[PBE] WHfTe4 (P3m1): calculated band gap = 0.00 eV
[r2SCAN+D3(BJ)-ATM] BiNbC2 (P63mc), at 0.5 GPa: calculated band gap = 0.54 eV
[r²SCAN] SnGeSi (Imm2, orthorhombic), -0.8% biaxial strain in the (100) plane: calculated band gap = 0.00 eV
[PBE] WPtPd intermetallic (Imm2, orthorhombic), -3.6% biaxial strain in the (001) plane, other dimensions held: calculated band gap = 0.00 eV
[PBEsol] TlAlPAs (Cc, monoclinic), on the lattice of InAlPAs: calculated band gap = 0.57 eV
[r²SCAN] t-HfO2, -0.75% biaxial strain in the (001) plane: calculated band gap = 4.87 eV; vs experiment: unstrained HfO2 (monoclinic, P21/c): band gap = 5.7 eV
[revPBE] TaNbC2 (tantalum niobium carbide) (P-6m2, hexagonal), +0.8% biaxial strain in the (0001) plane: calculated band gap = 0.00 eV
[PBEsol] CoNi3Si4 (cobalt nickel silicide) (Pm, monoclinic), +1% biaxial strain in the (100) plane: calculated band gap = 0.00 eV
[PBE+D3(BJ)] NiCdO4 (Amm2), at 10 GPa: calculated band gap = 0.00 eV
[r²SCAN] NaCl-type ScS, +1.5% biaxial strain in the (110) plane: calculated band gap = 0.00 eV; vs experiment: unstrained ScS (Fm-3m): band gap = 0 eV (metallic, no gap)
[GW (G0W0 from PBE)] SnSiO4 (I-4m2, tetragonal): calculated band gap = 4.06 eV
[r²SCAN] PbHfO3 (lead hafnium oxide) (Imma, orthorhombic): calculated band gap = 2.67 eV; vs experiment: PbHfO3 (perovskite, Pbam): band gap = 3.4 eV (optical measurement)